Simulation summary

Compound; Space group; System; Functional; Remark; Result; experiment
ordered AlP₀.₄As₀.₆; #160; (0001) in-plane biaxial strain of -0.5%; DFT (PBE); -; static k value 11.0; -
GeSb2SeTe3; -; sheet; DFT (PBE); doubtful; electron affinity 5.13 eV; -
GeBi₂Te₄; -; sheet, uniaxial Δa/a_0 = +2%, with a the shortest lattice vector; DFT (PBE); doubtful: the gap is so narrow that the bands may be inverted; m_e* 0.09 m_e; -
WTi3O8; Cm; -0.8% biaxial strain in the (001) plane; PBEsol+U; -; DOS near E_F (about ±0.4 eV) 0.195 states/eV per atom; -
PbCdSeTe; #156; -; DFT-LDA; -; m_e* 0.16 m_e; -
B33 ZrNi; -; (001) in-plane biaxial strain of -0.8%; r2SCAN meta-GGA; -; "DOS near E_F (about ±0.2 eV) 0.565 states/eV per atom; avg. Fermi velocity v_F 3.468 10⁵ m/s; E_strain 1.255 meV atom⁻¹; average in-plane stress (tensile positive) -1.419 GPa"; -
InGa2Al3N6; Cm; +0.5% uniaxial strain along [001]; HSE06@PBE; -; calculated band gap 3.20 eV; -
AuCu₆; #166; uniaxial strain ε = -1.5% along [0001]; DFT (PBEsol); doubtful; uniaxial normal stress (compression negative) -2.829 GPa; -
Cs₂RbNiF₅; #127; -; PBE+U; -; formation energy from the elements -2.58 eV per atom; -
ScGa2AlO6; R3; +1.5% shear strain between [0001] and [11-20]; DFT (PBE); -; calculated minimum direct band gap 3.478 eV; -
CaZrPt6B; P4mm; -; DFT (PBE); -; DOS near E_F (about ±0.2 eV) 0.276 states/eV per atom; -
FeSb; #63; (001) in-plane biaxial strain of -0.8%; DFT-LDA; -; "DOS near E_F (about ±0.4 eV) 0.843 states/eV per atom; maximum atom-resolved spin moment 1.694 μ_B"; -
Sr₂Pb₂ZrSnTi₂O₁₂; #107; -; DFT (PBEsol); -; "unit-cell parameter a 5.651 Å; lattice constant c 16.28 Å; D_calc 6.947 g cm⁻³; nearest-neighbor distance averaged over all atoms 2.093 Å; shortest Ti–neighbor distance in the first coordination shell 1.811 Å; distance from titanium to the furthest atom in its first coordination sphere 2.060 Å"; -
γ-CuBr; -; uniaxial strain ε = +2% along [111]; GFN1-xTB (tight binding); -; volume 24.6 Å3/atom; unstrained CuBr (F-43m): volume 23.09 Å³/atom (diffraction)
Cr13CoP6; P3m1; -; DFT (PBE); -; volume 11.6 Å3/atom; -
Au₄MnO₄; #121; -; DFT (PBE); -; "unit-cell parameter a 8.352 Å; lattice constant c 4.219 Å; D_calc 10.23 g cm⁻³; nearest-neighbor distance averaged over all atoms 1.982 Å; shortest O–neighbor distance in the first coordination shell 1.669 Å; distance from oxygen to the furthest atom in its first coordination sphere 1.669 Å"; -
Mg2GeSnO6; Cc; +1% biaxial strain in the (100) plane; DFT (PBE); -; "E_strain 0.913 meV atom⁻¹; average in-plane stress (tensile positive) 1.340 GPa"; -
BiSb₃Te₆; #160; uniaxial strain ε = -2.4% along [1-100]; PBE+D3(BJ); -; volume 31.7 Å3/atom; -
V₂Mo₂O₁₁; #166; -; PBE+D3(BJ); -; frequency of the lowest Γ-point optical mode (negative values denote imaginary frequencies) -461.3 1/cm; -
Ag₃Pd₃GaSb; #160; -; PET-OMat-S (machine-learned potential); -; formation energy from the elements -0.14 eV per atom; -
GeF2; P212121; -; DFT (PBEsol); -; m_e* 0.95 m_e; -
ScNiAs; #216; -; MACE-MPA-0 (machine-learned potential); -; incompressibility 135 GPa; -
Al₅InSb₆; #157; -; DFT (PBE); -; volume 31.3 Å3/atom; -
Ti₂CdSi; #139; -; r2SCAN meta-GGA; -; volume 16.3 Å3/atom; -